{"compound": "NbReB", "space_group": "#69", "method": "DFT-LDA", "average DOS within approximately ±0.2 eV of the Fermi level [states/eV per atom]": 0.675}
{"compound": "BiNiO3 (bismuth nickel oxide)", "space_group": "#161", "system": "spin polarization neglected", "method": "RPBE", "total energy minus that of the run with ferromagnetic starting moments [meV per Ni atom]": 45.40}
{"compound": "In5AlP6", "space_group": "#115", "method": "GFN1-xTB (tight binding)", "bulk modulus K [GPa]": 69}
{"compound": "CaCO3 (calcium carbonate)", "space_group": "#62", "system": "+2% biaxial strain parallel to (010), zero out-of-plane strain", "method": "PBE+D3(BJ)", "remark": "doubtful", "directional harmonic mean hole mass ⟨1/m_h*⟩⁻¹ [m0]": 3.030}
{"compound": "K2AuSbCl6", "space_group": "#225", "method": "LAK", "calculated lowest direct band-gap energy E_dir [eV]": 1.846}
{"compound": "γ-Ca2SiO4", "space_group": "Pnma", "system": "+1.2% biaxial strain in the (010) plane", "method": "DFT (PBEsol)", "maximum distance from Si to its first-shell neighbors [Å]": 1.669, "ε_zz (z normal to the (010) plane) [%]": -1.030}
{"compound": "Sr2Mn2O5", "space_group": "#55", "method": "DFT-LDA", "remark": "not the ground state; doubtful: it includes the strain energy of another functional's geometry", "E_form [eV per atom]": -2.73}
{"compound": "SnCdSSe", "system": "sheet", "method": "DFT (PBEsol)", "lowest zone-centre optic mode frequency (negative when imaginary) [cm⁻¹]": 60.56}
{"compound": "rock-salt tin monotelluride", "method": "DFT (PBEsol)", "Hill shear modulus [GPa]": 31.62, "VRH Young's modulus [GPa]": 77.72, "C11 [GPa]": 139.8, "C12 [GPa]": 1.78, "C44 [GPa]": 17.60, "Poisson's ratio ν_H in the Hill approximation": 0.229, "experiment": "shear modulus = 20.8 GPa (isotropic average of measured elastic constants), Young's modulus = 51.2 GPa (ultrasonic pulse echo), C11 = 112.5 GPa (298 K), C12 = 2.1 GPa (298 K), C44 = 11.72 GPa (298 K), Poisson's ratio = 0.267 (isotropic average of measured elastic constants)"}
{"compound": "tetragonal FeTe", "space_group": "P4/nmm", "method": "rev-vdW-DF2", "density ρ [g/cm^3]": 7.204, "mean NN distance [Å]": 2.566, "unit-cell edge length a [Å]": 3.618, "c-axis length [Å]": 6.463, "mean distance between the tellurium site and the 4 closest atoms [Å]": 2.573, "experiment": "density = 6.8 g/cm³ (tetragonal, 298 K), a = 3.821, c = 6.285 Å (300 K, powder XRD)"}
{"compound": "Ti2CuZnSi4", "space_group": "P-4m2", "method": "RPBE", "average DOS within approximately ±0.2 eV of the Fermi level [states/eV per atom]": 0.201}
{"compound": "ordered Sn0.25Si0.75O2", "space_group": "#12", "system": "+1% [010] uniaxial strain", "method": "PET-OMat-S (machine-learned potential)", "V/N [Å3/atom]": 9.1}
{"compound": "TiTaGe2", "space_group": "#65", "method": "revPBE", "average DOS within approximately ±0.2 eV of the Fermi level [states/eV per atom]": 0.501, "⟨v_F⟩ [10⁵ m/s]": 4.470}
{"compound": "Pt2Cu3Al5", "space_group": "#123", "system": "(001)-plane biaxial strain: +1.5%", "method": "r2SCAN meta-GGA", "remark": "doubtful", "average DOS within approximately ±0.2 eV of the Fermi level [states/eV per atom]": 0.287, "E(ε) − E(0) [meV per atom]": 3.629}
{"compound": "ScGaO3", "space_group": "#15", "method": "DFT-LDA", "conduction-band effective mass [m0]": 0.45}
{"compound": "rock-salt gallium(III) nitride", "method": "AM05", "V/N [Å3/atom]": 9.4, "experiment": "GaN (P63mc): volume = 11.52 Å³/atom (diffraction)"}
{"compound": "Ge2In2STe4", "space_group": "#160", "system": "lattice fixed to that of Ge2Bi2STe4", "method": "rev-vdW-DF2", "average DOS within approximately ±0.2 eV of the Fermi level [states/eV per atom]": 0.320}
{"compound": "Mo4Cr4CN7", "space_group": "#156", "system": "(0001)-plane biaxial strain: +2%", "method": "PW91", "remark": "doubtful", "average DOS within approximately ±0.4 eV of the Fermi level [states/eV per atom]": 0.607}
{"compound": "LuInN2", "space_group": "#123", "method": "DFT (PBEsol)", "average DOS within approximately ±0.2 eV of the Fermi level [states/eV per atom]": 0.025}
{"compound": "Ta2PtCu", "space_group": "P4/mmm", "method": "EAM (force field)", "remark": "doubtful: it relaxed to a cell whose proportions differ from the given one's by over 8%; without LO-TO splitting", "maximum zone-center phonon frequency (no LO-TO splitting) [cm⁻¹]": 205}
{"compound": "AgInB4C4", "space_group": "#10", "method": "DFT (PBE)", "calculated VBM–CBM gap [eV]": 0.00}
{"compound": "CoRu", "space_group": "#166", "method": "SevenNet-0 (machine-learned potential)", "remark": "not the ground state", "V/N [Å3/atom]": 12.4}
{"compound": "WRuCo6", "space_group": "#187", "method": "WC", "net magnetization [μB per atom]": 0.45}
{"compound": "SnBiSbS4", "system": "sheet", "method": "DFT (PBE)", "remark": "doubtful", "E_vac − E_CBM [eV]": 5.19}